{"compound": "InGaAs2", "space_group": "Cmmm", "system": "on the lattice of InGaSb2", "method": "HSE06", "remark": "doubtful: a control may not isolate what it is meant to, or may not be quite as described", "mean density of states in a window of roughly ±0.2 eV centred on EF [states/eV per atom]": 0.461}
{"compound": "BaIrRhO6 (barium iridium rhodium oxide)", "space_group": "No. 149", "method": "LAK", "theoretical VBM–CBM gap [eV]": 0.00}
{"compound": "nitrogen (N)", "space_group": "No. 71", "system": "at a pressure of 3 GPa", "method": "TASK", "remark": "doubtful", "mh* (harmonic average over directions) [mₑ]": 3.516}
{"compound": "Au6Sn2Bi3Sb (gold tin bismuth antimonide)", "space_group": "No. 38", "system": "+0.8% strain applied along the [001] axis", "method": "PBEsol", "atomic volume [Å³ per atom]": 23.9}
{"compound": "La3Te4 (lanthanum telluride)", "space_group": "No. 166", "method": "HSE06", "remark": "doubtful: it includes the strain energy of another functional's geometry", "formation enthalpy [eV atom⁻¹]": -1.74}
{"compound": "Ti-Ni-Zn-Cd compound TiNiZn4Cd2", "space_group": "No. 123", "method": "MACE-MPA-0 (machine-learned potential)", "remark": "doubtful: it relaxed to a cell whose proportions differ from the given one's by over 8%", "Voigt–Reuss–Hill shear modulus [GPa]": 35.79, "Young's modulus (Voigt–Reuss–Hill average) [GPa]": 94.87, "elastic stiffness c11 [GPa]": 138.9, "elastic stiffness c12 [GPa]": 47.16, "elastic stiffness c13 [GPa]": 82.62, "elastic stiffness c33 [GPa]": 114.1}
{"compound": "Ca2GaNbO6 (calcium gallium niobium oxide)", "space_group": "No. 87", "method": "WC", "remark": "doubtful", "electron effective mass m* [mₑ]": 2.06}
{"compound": "Cd2Zn2Se3Te", "space_group": "C2", "system": "-0.5% biaxial strain in the (001) plane", "method": "GW (G0W0@r2SCAN)", "theoretical VBM–CBM gap [eV]": 1.75}
{"compound": "ZnCdTe2", "space_group": "P-4m2", "system": "+3% uniaxial strain along [110]", "method": "r²SCAN", "atomic volume [Å³ per atom]": 32.0}
{"compound": "Zr3NbAl2C2 (zirconium niobium aluminum carbide)", "space_group": "No. 164", "method": "r²SCAN", "remark": "doubtful: it includes the strain energy of another functional's geometry", "formation enthalpy [eV atom⁻¹]": -0.73}
{"compound": "Ga2O3", "space_group": "Pnma", "system": "+0.75% uniaxial strain along [100]", "method": "r2SCAN+D3(BJ)", "theoretical VBM–CBM gap [eV]": 2.07, "lab value": "unstrained Ga2O3 (C2/m): band gap = 4.8 eV (approximate)"}
{"compound": "GdMnRuGe2 (gadolinium manganese ruthenium germanide)", "space_group": "No. 119", "method": "r²SCAN", "net spin moment [μB per atom]": 0.85}
{"compound": "C4H10Cl2N10Zn", "space_group": "No. 15", "system": "biaxially strained by +1.2% in the (001) plane", "method": "HSE06+D3", "theoretical direct gap Eg,dir [eV]": 5.758, "elastic strain energy [meV atom⁻¹]": 0.366, "average in-plane stress (tensile positive) [GPa]": 0.293}
{"compound": "Ca4RuO6 (calcium ruthenium oxide)", "space_group": "No. 167", "system": "-2.4% strain applied along the [0001] axis", "method": "r²SCAN", "cell parameter a [Å]": 9.443, "unit cell dimension c [Å]": 10.83, "ρ [g cm⁻³]": 4.259, "average nearest-neighbour interatomic distance [Å]": 2.136, "minimum first-shell distance around O [Å]": 2.012, "maximum first-shell bond length around oxygen [Å]": 2.012}
{"compound": "Sr2Au6In", "space_group": "Fm-3m", "system": "at 1 GPa", "method": "PBEsol", "remark": "doubtful", "mean density of states in a window of roughly ±0.2 eV centred on EF [states/eV per atom]": 0.252}
{"compound": "Ta-Nb-Co-Al compound TaNbCo4Al2", "space_group": "No. 123", "method": "PBEsol+SOC", "mean density of states in a window of roughly ±0.2 eV centred on EF [states/eV per atom]": 0.429, "highest spin magnetic moment among all atomic sites [Bohr magnetons]": 0.977, "largest absolute orbital contribution to an atom's magnetic moment [Bohr magnetons]": 0.044}
{"compound": "PbCdSe2 (lead cadmium selenide)", "space_group": "No. 156", "system": "at a pressure of 6 GPa", "method": "HSE06", "electron effective mass m* [mₑ]": 0.69}
{"compound": "LiNbO3-type zinc metagermanate", "method": "LDA", "lowest photon energy hν with α ≥ 10 μm⁻¹ [eV]": 3.610, "reflectance R at λ = 589 nm [%]": 15.35, "RI at 589 nm": 2.288, "imaginary part of the refractive index at 589 nm": 0.016, "RI at 193 nm": 2.325, "imaginary part of the refractive index at 193 nm": 0.678}
{"compound": "CsGaSe2", "space_group": "C2/c", "method": "r²SCAN", "bulk modulus B0 [GPa]": 14}
{"compound": "LiAg2TaSe4 (lithium silver tantalum selenide)", "space_group": "No. 5", "method": "r²SCAN", "theoretical VBM–CBM gap [eV]": 0.00}
{"compound": "MgHg5SeTe5", "space_group": "No. 156", "system": "-2.25% strain applied along the [1-100] axis", "method": "r²SCAN", "elastic strain energy [meV atom⁻¹]": 1.893, "uniaxial normal stress (compression negative) [GPa]": -0.822}
{"compound": "Ta3Cu2Al4", "space_group": "C2/m", "method": "r²SCAN", "formation enthalpy [eV atom⁻¹]": -0.18}
{"compound": "sodium iron trifluoride (NaFeF3)", "space_group": "No. 63", "method": "PBEsol", "cell parameter a [Å]": 2.933, "lattice constant b [Å]": 10.46, "unit cell dimension c [Å]": 7.457, "ρ [g cm⁻³]": 3.945, "average nearest-neighbour interatomic distance [Å]": 2.107, "minimum first-shell distance around Fe [Å]": 2.025, "lab value": "a = 3.138, b = 10.209, c = 7.459 Å (300 K, diffraction, on the paper's own axes)"}
{"compound": "PdCo2PtGe2 (palladium cobalt platinum germanide)", "space_group": "No. 156", "method": "r²SCAN", "mean density of states in a window of roughly ±0.2 eV centred on EF [states/eV per atom]": 0.722, "Voigt–Reuss–Hill shear modulus [GPa]": 40.37, "Young's modulus (Voigt–Reuss–Hill average) [GPa]": 111.6, "elastic stiffness c11 [GPa]": 283.8, "elastic stiffness c12 [GPa]": 193.4, "elastic stiffness c13 [GPa]": 141.2}
{"compound": "Cs3Na3Sb2 (cesium sodium antimonide)", "space_group": "No. 156", "method": "MACE-MPA-0 (machine-learned potential)", "bulk modulus B0 [GPa]": 10}
{"compound": "SrCu", "space_group": "R-3m", "method": "PBEsol", "atomic volume [Å³ per atom]": 29.6}
{"compound": "TiFeN", "space_group": "P4/nmm", "system": "spins 90° spiral", "method": "r²SCAN", "mean density of states in a window of roughly ±0.4 eV centred on EF [states/eV per atom]": 0.549, "highest spin magnetic moment among all atomic sites [Bohr magnetons]": 2.417}
{"compound": "TiGe (titanium germanide)", "space_group": "No. 65", "system": "with the lattice vectors of TiSi", "method": "MS2", "remark": "doubtful", "mean carrier speed at the Fermi energy [10⁵ m/s]": 4.525}
{"compound": "Ca5Bi2O2 (calcium bismuth oxide)", "space_group": "No. 123", "system": "+3.6% biaxial strain parallel to (001), zero out-of-plane strain", "method": "HSE06", "average nearest-neighbour interatomic distance [Å]": 2.621, "minimum first-shell distance around Ca [Å]": 2.258, "maximum first-shell bond length around calcium [Å]": 2.509}
{"compound": "KMnBiCl6 (potassium manganese bismuth chloride)", "space_group": "No. 149", "system": "ferromagnetic", "method": "LAK", "highest spin magnetic moment among all atomic sites [Bohr magnetons]": 4.541}
{"compound": "Cs3KRb2O6", "space_group": "Imm2", "system": "-1.2% biaxial strain in the (001) plane", "method": "SevenNet-l3i5 (machine-learned potential)", "atomic volume [Å³ per atom]": 24.7}
{"compound": "NiRuF6 (nickel ruthenium fluoride)", "space_group": "No. 149", "method": "PET-OMat-S (machine-learned potential)", "frequency of the lowest Γ-point optical mode (negative values denote imaginary frequencies) [cm^-1]": 138.5}